Calculated properties

compound; space group; system; measured; theory; remark; result
Pb2TiF8; C2/m; cell parameters taken from Sn2TiF8; -; DSH; -; calculated energy gap 6.38 eV
wolframite-type ScTaO4; -; uniaxial [100] strain of +2%, laterally clamped; -; r2SCAN+D3(BJ); without LO-TO splitting; highest-frequency Γ mode without LO–TO splitting 817 1/cm
Mg2ZrZn6; P6/mmm; -; -; HSE06; -; ΔHf -0.15 eV atom⁻¹
HfTaN; P3m1; -; -; PBEsol; -; Debye temperature (elastic) 409.7 K
KAgZnS2; P2/c; -; -; LDA; -; atomic volume 22.3 Å3/atom
TiOs2Sn; Fm-3m; -; -; v2-sregTM; -; density of states within about 0.2 eV of the Fermi energy 0.034 states/eV per atom
Na2In2SiGe3O12; P1; -; -; r2SCAN; without LO-TO splitting; highest-frequency Γ mode without LO–TO splitting 998 1/cm
rock-salt CdS; Fm-3m; +1.5% uniaxial strain along [001]; -; PBEsol+D3(BJ); -; "strain energy Es 1.606 meV/atom; uniaxial normal stress (compression negative) 1.872 GPa"
LaPdP; P-6m2; -; -; r2SCAN-L; -; ΔHf -1.35 eV atom⁻¹
NaAuPbTe2; P2/c; -; -; optB88-vdW; -; calculated energy gap 1.07 eV
zircon ScVO4; -; -; -; r2SCAN; -; "direction-averaged lattice contribution to the thermal conductivity at room temperature 4.426 W/(m K); lattice contribution to the thermal conductivity normal to the c axis at room temperature 4.532 W/(m K); c-axis lattice thermal conductivity at room temperature 4.213 W/(m K); mean phonon thermal conductivity κph at room temperature, excluding phonon-isotope scattering 4.429 W/(m K)"
In2Si2O7; C2/m; -; a = 6.626, b = 8.604, c = 4.707 Å (single crystal, 300 K, single-crystal X-ray diffraction, on the paper's own axes), density = 5112 kg/m³; HSE06; -; "lattice parameter a 6.638 Å; b 8.652 Å; c-axis length 4.718 Å; density ρ 5.003 g/cm^3; average nearest-neighbor distance 1.715 Å; β (conventional cell) 102.9 °"